DFT results

Within GGA-PBEsol, Cs2TeBr4I2 [I4/mmm, tetragonal] (remark: without LO-TO splitting) is found to have a highest phonon wavenumber at q = 0 (without LO–TO splitting) of 188 cm⁻¹.

Within GGA-PBEsol, CuIr2Ti [I4/mmm, tetragonal] (remark: without LO-TO splitting) is found to have a highest phonon wavenumber at q = 0 (without LO–TO splitting) of 250 cm⁻¹.

MnP-type PdSi [Pnma, orthorhombic] (-3.6% biaxial strain in the (100) plane, other dimensions held) was studied in r²SCAN (remark: without LO-TO splitting), where its highest phonon wavenumber at q = 0 (without LO–TO splitting) equals 420 cm⁻¹.

Within PET-OMat-S (machine-learned potential), ThTeF2 [Pmmn, orthorhombic] (-2.4% uniaxial strain along [001]) (remark: without LO-TO splitting) is found to have a highest phonon wavenumber at q = 0 (without LO–TO splitting) of 367 cm⁻¹.

Within PET-OMAD-S (machine-learned potential), RhCsKRbH6 [P3m1, trigonal] (remark: without LO-TO splitting) is found to have a highest phonon wavenumber at q = 0 (without LO–TO splitting) of 1817 cm⁻¹.

K4FrBr5 [Immm, orthorhombic] (+3.6% uniaxial strain along [010]) was studied in GGA-PBEsol (remark: without LO-TO splitting), where its highest phonon wavenumber at q = 0 (without LO–TO splitting) equals 140 cm⁻¹.

VMo2Si6 [C222, orthorhombic] was studied in PET-OMat-S (machine-learned potential) (remark: without LO-TO splitting), where its highest phonon wavenumber at q = 0 (without LO–TO splitting) equals 434 cm⁻¹.

Within HSE06+D3(BJ), NaSbOCl4 [C2/m] (remark: without LO-TO splitting) is found to have a highest phonon wavenumber at q = 0 (without LO–TO splitting) of 828 cm⁻¹.

Within r²SCAN, VCuCdO4 [Cm, monoclinic] (remark: without LO-TO splitting) is found to have a highest phonon wavenumber at q = 0 (without LO–TO splitting) of 766 cm⁻¹.

Cu5Ge [R32, rhombohedral] (+2.4% biaxial strain in the (0001) plane, other dimensions held) was studied in HSE (remark: without LO-TO splitting), where its highest phonon wavenumber at q = 0 (without LO–TO splitting) equals 211 cm⁻¹.

Within r²SCAN, CuNb5 [Cmmm, orthorhombic] (remark: without LO-TO splitting) is found to have a highest phonon wavenumber at q = 0 (without LO–TO splitting) of 238 cm⁻¹.

Ga4SnAs2Se [I-42m] was studied in GGA-PBEsol (remark: without LO-TO splitting), where its highest phonon wavenumber at q = 0 (without LO–TO splitting) equals 252 cm⁻¹.

naquite (FeSi) (+3% biaxial strain in the (001) plane) was studied in GGA-PBEsol (remark: without LO-TO splitting), where its highest phonon wavenumber at q = 0 (without LO–TO splitting) equals 462 cm⁻¹. As measured, unstrained FeSi (cubic, P213) has a highest zone-centre phonon of 466 cm⁻¹ (single crystal, 20 K, infrared reflectivity with Kramers-Kronig analysis).

TeO2 [Fdd2] (+3% biaxial strain in the (001) plane) was studied in GGA-PBEsol (remark: without LO-TO splitting), where its highest phonon wavenumber at q = 0 (without LO–TO splitting) equals 707 cm⁻¹. As measured, unstrained TeO2 (alpha-TeO2 tetragonal, P41212) has a highest zone-centre phonon of 784 cm⁻¹ (single crystal, polarized Raman).

Within PET-OMAD-S (machine-learned potential), defect chalcopyrite CdAl2S4 [I-4] (remark: without LO-TO splitting) is found to have a highest phonon wavenumber at q = 0 (without LO–TO splitting) of 441 cm⁻¹. Measurements on it find a highest zone-centre phonon of 446.9 cm⁻¹ (single crystal, Raman scattering at room temperature).

δ-GaSe [P63mc] (-2% uniaxial strain along [1-100]) was studied in PET-OMat-S+D3(BJ) (machine-learned potential) (remark: without LO-TO splitting), where its highest phonon wavenumber at q = 0 (without LO–TO splitting) equals 303 cm⁻¹. Experiment gives unstrained GaSe (ε, P-6m2) a highest zone-centre phonon of 308 cm⁻¹ (298 K, A1' mode, Raman).